tetragonal Ga$_{3}$In$_{12}$N$_{14}$Si in I$\bar{4}$, no. 82
functional: HSE06
calculated largest energy gap near the Fermi level: 0.253 eV
calculated E$_{gap}$ (HOMO-LUMO): 0.253 eV
maximum site-projected spin moment: 0.174 μ_B

zircon-type O$_{4}$ScV, selenium substitutional on vanadium (Se$_{V}$), 1/6 substitution
functional: DD-r²SCANH
remark: doubtful: the run may have ended in a false, metastable or unconverged electronic or spin state
calculated largest energy gap near the Fermi level: 2.873 eV
calculated E$_{gap}$ (HOMO-LUMO): 0.000 eV
experimental value: undoped O4ScV (I41/amd): optical gap 3.49 eV (77 K, lowest band of the luminescence excitation spectrum)